First-principles data

Within r2SCAN, Ga6SbBi5 [Pmm2] (+2.4% uniaxial strain parallel to [100]) is found to have a lattice constant a of 4.574 Å, a lattice constant b of 13.44 Å, a lattice constant c of 6.219 Å, a density of 6.886 g/cm³, a mean distance to the nearest neighbour of 2.727 Å and a shortest distance from Bi to its first shell of neighbours of 2.744 Å. Within r2SCAN, I2O5 [P21/c] (-1.5% (010) biaxial strain) is found to have a lattice constant a of 10.87 Å, a lattice constant b of 5.123 Å, a lattice constant c of 8.112 Å, a density of 5.139 g/cm³, a mean distance to the nearest neighbour of 1.817 Å and a shortest distance from O to its first shell of neighbours of 1.776 Å. Measurements on I2O5 (P21/c) find a = 11.036, b = 5.063, c = 8.135 Å (diffraction, on the paper's own axes). Measurements on unstrained I2O5 (P21/c) find a density of 5.08 g/cm³. Within PBEsol, NaAgClBr [R3m] is found to have a lattice constant a of 4.058 Å, a lattice constant c of 19.13 Å, a density of 4.495 g/cm³ and a mean distance to the nearest neighbour of 2.791 Å. CuTe [P63/mmc] (at 2.5 GPa) was studied in PBEsol, where its lattice constant a equals 4.207 Å, its lattice constant c equals 18.31 Å, its density equals 6.786 g/cm³, its mean distance to the nearest neighbour equals 2.482 Å and its mean distance from the Te site to its first shell of neighbours equals 2.538 Å. In experiments on CuTe (orthorhombic, Pmmn) at ambient pressure, the density is 7.09 g/cm³ (298 K). Within PBE, PdTe2 [P-3m1] (-1% biaxial strain in the (0001) plane) is found to have a lattice constant a of 4.048 Å, a lattice constant c of 5.262 Å, a density of 8.042 g/cm³, a mean distance to the nearest neighbour of 2.721 Å, a shortest distance from Pd to its first shell of neighbours of 2.721 Å and a longest distance from Pd to its first shell of neighbours of 2.721 Å. Experiment gives unstrained PdTe2 (Cd(OH)2 (C6) type, P-3m1) a density of 8.33 g/cm³ (single crystal, pycnometry). Experiment gives unstrained PdTe2 (P-3m1) a = 4.03, c = 5.12 Å. Pd2TeSe3 [P21] (+0.8% biaxial strain in the (010) plane) was studied in PBEsol, where its lattice constant a equals 6.307 Å, its lattice constant b equals 6.193 Å, its lattice constant c equals 6.318 Å, its density equals 7.770 g/cm³, its mean distance to the nearest neighbour equals 2.560 Å and its shortest distance from Se to its first shell of neighbours equals 2.516 Å. Within PBE, KBiHf2O6 [Amm2] (+3% biaxial strain in the (001) plane) is found to have a lattice constant a of 8.552 Å, a lattice constant b of 5.987 Å, a lattice constant c of 5.826 Å, a density of 7.805 g/cm³, a mean distance to the nearest neighbour of 2.161 Å and a shortest distance from K to its first shell of neighbours of 2.884 Å. TlMn4SbO9 [C2/m] was studied in PBE+U, where its lattice constant a equals 19.95 Å, its lattice constant b equals 3.847 Å, its lattice constant c equals 11.78 Å and its β of the conventional cell equals 112.0 °. Ca2CuO2Cl2 [I4/mmm] (+1.2% (001) biaxial strain) was studied in PBEsol, where its lattice constant a equals 3.875 Å, its lattice constant c equals 14.70 Å, its density equals 3.710 g/cm³, its mean distance to the nearest neighbour equals 2.313 Å, its shortest distance from O to its first shell of neighbours equals 1.938 Å and its longest distance from O to its first shell of neighbours equals 1.938 Å. In experiments on unstrained Ca2CuO2Cl2 (I4/mmm), a = 3.868, c = 15.032 Å (single crystal, 293 K, single-crystal X-ray diffraction). Sc6InAlN8 [Pmmm] (-1.5% uniaxial strain parallel to [100]) was studied in PBE, where its lattice constant a equals 3.135 Å, its lattice constant b equals 6.347 Å, its lattice constant c equals 9.084 Å, its density equals 4.810 g/cm³, its mean distance to the nearest neighbour equals 2.191 Å and its shortest distance from Al to its first shell of neighbours equals 2.156 Å. A two-dimensional crystal of SnBiSbTe4 was studied in PBE, where its lattice constant a equals 4.410 Å, its mean distance to the nearest neighbour equals 3.103 Å and its height between the outermost atoms equals 11.22 Å. Within r2SCAN, CoB [Pnma] (at 5 GPa) is found to have a lattice constant a of 5.084 Å, a lattice constant b of 3.031 Å, a lattice constant c of 3.870 Å, a density of 7.768 g/cm³, a mean distance to the nearest neighbour of 1.944 Å and a shortest distance from Co to its first shell of neighbours of 2.057 Å. Measurements on CoB (Pnma) find a = 5.25, b = 3.042, c = 3.956 Å (powder X-ray diffraction, on the paper's own axes). Measurements on CoB (orthorhombic, Pnma) at ambient pressure find a density of 7.25 g/cm³. W2ReO9 [P-3m1] (+1.6% (0001) biaxial strain) was studied in PBEsol, where its lattice constant a equals 5.453 Å, its lattice constant c equals 6.444 Å, its density equals 6.985 g/cm³, its mean distance to the nearest neighbour equals 1.894 Å, its shortest distance from O to its first shell of neighbours equals 1.888 Å and its longest distance from O to its first shell of neighbours equals 1.926 Å. Within PBE+U, K5CoO4 [Pmn21] is found to have a lattice constant a of 8.279 Å, a lattice constant b of 7.065 Å and a lattice constant c of 6.848 Å. trigonal Te [P3121] was studied in PBE+D3(BJ), where its lattice constant a equals 4.301 Å, its lattice constant c equals 5.950 Å, its density equals 6.670 g/cm³, its mean distance to the nearest neighbour equals 2.908 Å, its shortest distance from Te to its first shell of neighbours equals 2.908 Å and its longest distance from Te to its first shell of neighbours equals 2.908 Å. In the lab, it shows a = 4.457, c = 5.929 Å (trigonal, 300 K) and a density of 6.2 g/cm³ (A8, 293 K). Within PBE+U, Rb2Fe3ZrF12 [C2/m] is found to have a lattice constant a of 13.01 Å, a lattice constant b of 7.528 Å, a lattice constant c of 7.914 Å and a β of the conventional cell of 123.2 °.